According to DFT (PBEsol), the (001) surface of CuSe2 (Pa-3) (9.1 Å film) has an E$_{vac}$ − E$_F$ of 5.09 eV.

At the DFT (PBEsol) level, the (0 1 0) face of Mg-Cu compound Mg$_2$Cu (No. 70) (4.5 Å film) shows an E$_{vac}$ − E$_F$ of 3.63 eV.

According to RPBE+D3, the (1 1 1) face of lanthanum boride LaB$_6$ (No. 221) (7.2 Å film) has an E$_{vac}$ − E$_F$ of 4.30 eV. In experiments on it, the work function is 2.8 eV (single crystal, (111) face, 300 K, field-emission retarding potential).

According to DFT (PBEsol), the (010) surface of HfTiSi2 (P21/m) (9.2 Å film) has an E$_{vac}$ − E$_F$ of 3.79 eV.

According to PW91, the (1 1 0) face of Ti-Mg compound TiMg (No. 221) (9.4 Å film) has an E$_{vac}$ − E$_F$ of 3.63 eV.

According to DFT (PBE), the (1 1 0) face of Mn-Zn-Al compound Mn$_2$ZnAl (No. 123) (7.7 Å film) has an E$_{vac}$ − E$_F$ of 4.08 eV.

At the DFT (PBEsol) level, the (10-10) face of Co-Al compound CoAl (No. 166) (4.6 Å film) shows an E$_{vac}$ − E$_F$ of 4.37 eV.

At the DFT (r2SCAN) level, the (11-20) surface of CrMoCN (P3m1) (4.2 Å film) (remark: doubtful) shows an E$_{vac}$ − E$_F$ of 4.32 eV.